With DFT (r2SCAN), we obtain for rhombohedral Al12Bi2Ba6O27 (space group R3, no. 146) an electron mass m* in the basal (ab) plane of 3.7 m_e and a conduction-band effective mass along c of 1.0 m_e.
Calculations on orthorhombic Pt3Nb2S8 (space group Pbam, no. 55) with DFT (r2SCAN) yield a cohesive energy Ec including the spin-orbit interaction of 4.84 eV atom⁻¹.
With DFT (r2SCAN), we obtain for orthorhombic Ag2Rh3Ca8 (space group Cmmm, no. 65) an electronic density of states at the Fermi level N(EF) of 0.35 per eV per atom.
Calculations on orthorhombic HfInCuS3 (space group Cmcm, no. 63) with DFT (r2SCAN) yield a formation enthalpy of -1.10 eV atom⁻¹.
With DFT (r2SCAN), we obtain for PdPt2Sn4 (space group R-3m) an avg. Bader vol. (Pd) of 19.8 Å^3, an avg. Bader vol. (Pt) of 23.6 Å^3 and an avg. Bader vol. (Sn) of 20.4 Å^3.
With r²SCAN + SOC, we obtain for C18H12CuIN6S2 (space group P-1) a magnitude of the valence-band spin splitting of 0.00 meV, an α (VB spin splitting) of 0.00 eV Å, a CB spin splitting of 0.00 meV and a spin-splitting parameter α of the conduction band of 0.00 eV Å.
When ZrTiO4 (columbite-type (alpha-PbO2), disordered cations, Pbcn) is measured, the bulk modulus is 144 GPa (ceramic, 300 K, high-pressure x-ray diffraction). Calculations on monoclinic zirconium titanate (ZrTiO4) (space group P2/c, no. 13) with DFT (r2SCAN) yield a bulk modulus B of 188 GPa.
With r²SCAN+U shifted to the HSE06 gap, we obtain for monoclinic AlCo2NaF8 (space group P2/m, no. 10) a static index of refraction (electronic only) of 1.45, a high-frequency dielectric constant of 2.10, a n(589 nm) of 1.46, an optical anisotropy Δn in the long-wavelength limit of 0.032, a 589 nm birefringence of 0.033 and a Vd of 87.